crystal; symmetry; system; experimental value; functional; remark; electron affinity [eV]
(110)-oriented rutile TiO2 surface; -; 6.5 Å thick layer; TiO2 (rutile, P42/mnm): electron affinity 3.9 eV (approximate); DFT (PBE); -; 5.02
(010)-oriented GeSi2N4 surface; P21/m, No. 11; 5.9 Å thick layer; -; PBE+D3; -; 4.58
Pt2S2TeSe; -; two-dimensional (2D) nanosheet; -; optB88-vdW; doubtful; 5.33
AgCl; -; (001) slab, ca. 11 Å thick, outermost silver exchanged for sodium; -; DFT (PBEsol); -; 2.93
(110)-oriented zinc-blende HgS surface; -; 12.5 Å thick layer; -; DFT (PBE); -; 5.04
keatite (SiO2); -; (001) surface, 9.1 Å thick layer; SiO2 (amorphous): electron affinity 0.9 eV (300 K, approximate); PW91; -; 4.22
(11-20)-oriented AlVC2 surface; P63mc, No. 186; 8.2 Å thick layer; -; revPBE; -; 3.75
(11-20)-oriented In5N2P3 surface; R3m, No. 160; 7.8 Å thick layer; -; DFT (r2SCAN); -; 4.50
(110)-oriented cubic InN surface; -; 10.6 Å thick layer; InN (P63mc): electron affinity 5.8 eV (approximate); DFT (PBEsol); -; 4.84
SnPt2S2Se4; C2, No. 5; two-dimensional (2D) nanosheet, 2L; -; DFT (r2SCAN); -; 4.56
(10-10)-oriented wurtzite CdTe surface; P63mc, No. 186; 16.2 Å thick layer; CdTe (F-43m): electron affinity 4.28 eV (p-type); hybrid DFT (HSE06); -; 3.94
(010)-oriented CdHgZnS3 surface; Imm2, No. 44; 7.9 Å thick layer; -; PBE+D3(BJ); -; 4.32
rock-salt BaS; Fm-3m; (110) surface, 9.1 Å film; BaS (cubic, Fm-3m): electron affinity 0.84 eV (800 K); PBE0@PBE; -; 1.11
zinc-blende ZnSe; F-43m; (110) surface, 10.0 Å film; electron affinity 4.12 eV ((110) face, photoemission ionisation energy minus band gap); HSE06@PBE; -; 3.58
(110)-oriented zinc-blende AlP surface; F-43m, No. 216; 11.7 Å thick layer; -; HSE06@PBE; -; 4.19
(11-20)-oriented CaZnO2 surface; R-3m, No. 166; 4.8 Å thick layer; -; DFT (PBEsol); -; 2.96
(11-20)-oriented CdSiNSb surface; P3m1, No. 156; 3.9 Å thick layer; -; DFT (PBE); -; 3.27
(001)-oriented pyrite-type HAlO2 surface; -; 7.1 Å thick layer; -; HSE06@PBE; -; 2.40
Si3H; P-3m1, No. 164; two-dimensional (2D) nanosheet, thickness 1 layer; -; rev-vdW-DF2; -; 3.92
(111)-oriented vacancy-ordered double perovskite Rb2SnBr6 surface; -; 6.4 Å thick layer; -; DFT (LDA); -; 4.98
ordered GaSe0.5S0.5; -; two-dimensional (2D) nanosheet; -; HSE06@PBE; doubtful; 3.26
ordered InTe0.5Se0.5; R3m, No. 160; two-dimensional (2D) nanosheet, 3L; -; HSE06@PBE; doubtful; 4.10
PtS2; -; two-dimensional (2D) nanosheet, in-plane strain εxx = εyy = +2%; -; DFT (PBE); -; 4.63
AlTaO4; Pbcn; (010) surface, 11.3 Å film; -; HSE06@PBE; -; 3.04
(10-10)-oriented HfZr2S6 surface; P-3m1, No. 164; 8.1 Å thick layer; -; SCAN; -; 5.21
(110)-oriented VNbO4 surface; I41md, No. 109; 4.7 Å thick layer; -; DFT (PBEsol); -; 5.01
SnGeO4; P-421m; (100) surface, 6.9 Å film; -; DFT (LDA); -; 6.41
HgZnSe2; P3m1; (11-20) surface, 6.2 Å film; -; DFT (PBE); -; 3.89
(001)-oriented ordered Zr0.5Hf0.5O2 surface; P2/c, No. 13; 10.6 Å thick layer; -; HSE06@PBE; -; 1.83
(001)-oriented Ba2SnO4 surface; I4/mmm, No. 139; 20.2 Å thick layer; -; HSE06@PBE; -; 1.18
antifluorite Mg2Ge; Fm-3m; (111) surface, 14.7 Å film; -; DFT (PBEsol); -; 2.94
zinc-blende GaAs; F-43m; (110) surface, 16.1 Å film; electron affinity 4.07 eV (single crystal, (110) face, photoelectric threshold minus gap); WC; -; 3.96